Simulation summary

HgZn₂Te₃ (space group No. 156), (112̄0) facet, 8.8 Å slab by HSE06@PBE => theoretical E_gap 2.0 eV
Pd₄Ni (space group No. 166), neutral Ni-on-Pd antisite (next to 3 Ni and 9 Pd), supercell of 35 atoms, under palladium-rich conditions by DFT-PBEsol => formation energy E_f 0.0 eV
SrPt₂CuGa (space group No. 119), Cu-site Ag, 1 of 5 replaced by r2SCAN+D3(BJ)+SOC (remark: doubtful: it includes the strain energy of another functional's geometry) => substitutional energy 0.3 eV
huntite-type LaFe₃B₄O₁₂, O-site S (site 3 of 3), x_S = 8.33% by MVS (remark: not the ground state) => theoretical largest energy gap near the Fermi level 1.174 eV, theoretical occupied-unoccupied gap 1.174 eV
NbSn (space group Cmcm), (010) surface, 10.2 Å film by MS-B86bl => density of states within about 0.2 eV of the Fermi energy 0.816 states/eV per atom
Si₄CGe₃ (space group No. 156), (112̄0) facet, 7.4 Å slab by r2SCAN+rVV10 => EA 4.5 eV
AgCuHgSiSe₄ (space group No. 82), Hg-site Ga, 1 of 4 replaced by vdW-DF2 (remark: doubtful: it includes the strain energy of another functional's geometry) => substitutional energy -0.8 eV
Pt2NiCu3 (space group I41/amd), (001) surface, 11.0 Å film by DFT-PBEsol => work function Φ 5.4 eV
Hf₄Ti₂Si₃Ge (space group No. 38) by DFT-PBEsol => theoretical E_gap 0.0 eV
NaIBr₃ (space group No. 2), (001) facet, 16.1 Å slab by N12-SX => theoretical minimum direct energy gap 2.753 eV
ScCoAl₅ (space group No. 123), Co-site Fe, 1 of 4 replaced by DFT-PBEsol => density of states within about 0.4 eV of the Fermi energy 0.361 states/eV per atom
Ba3Hf2MnO9 (space group P-3m1), neutral Cu interstitial, 30-atom cell by AM05 (remark: doubtful: the moment doesn't fit the electron count, so bands are partly filled on this k-mesh) => total spin moment per cell 6.85 μB, maximum site-projected spin moment 3.373 μB
Ca₂LaBiO₆ (space group No. 148), (112̄0) facet, 9.0 Å slab by DFT-PBEsol => ionization energy 5.5 eV
Ca₂RhIn₃ (space group No. 194), (101̄0) facet, 5.1 Å slab by hybrid DFT (HSE06) => density of states within about 0.2 eV of the Fermi energy 0.766 states/eV per atom
covellite CuS (space group P63/mmc), neutral Cu vacancy (3-fold site), 36-atom cell by TM => density of states within about 0.4 eV of the Fermi energy 0.400 states/eV per atom
Cs2MnSnTe4 (space group Fddd), (001) surface, 19.0 Å film by HISS => EA 3.2 eV
Sc₅RuAu₄ (space group No. 123), (110) facet, 9.3 Å slab by hybrid DFT (HSE06) => theoretical E_gap 0.0 eV
AgInBi (space group No. 216) by DFT-PBEsol => lowest zone-center optical phonon frequency (negative if imaginary) 76.88 cm-1
ScPO₄ (space group No. 63) by revTPSS => theoretical E_gap 3.6 eV [experiment: ScPO4 (I41/amd): optical gap 7.0 eV (single crystal, excitonic)]
ThSi2-type YSi₂ (space group No. 141), (110) facet, 8.3 Å slab by DFT (r2SCAN) => γ_surf 0.7 J m-2
Ni₄CuSn (space group No. 12), (110) facet, 13.0 Å slab by BEEF-vdW (remark: doubtful: it includes the strain energy of another functional's geometry) => γ_surf 1.8 J m-2
NiCuZnAl (space group No. 99) by DFT (r2SCAN) => density of states within about 0.4 eV of the Fermi energy 0.340 states/eV per atom
Ge₃SiC (space group No. 8), C-site P (next to 3 Ge and 1 Si), 1 of 6 replaced by HSE12 => density of states within about 0.4 eV of the Fermi energy 0.084 states/eV per atom
LaYGe₃ (space group No. 63) by PET-MAD-S 1.6 (machine-learned potential) => atomic volume 23 Å3/atom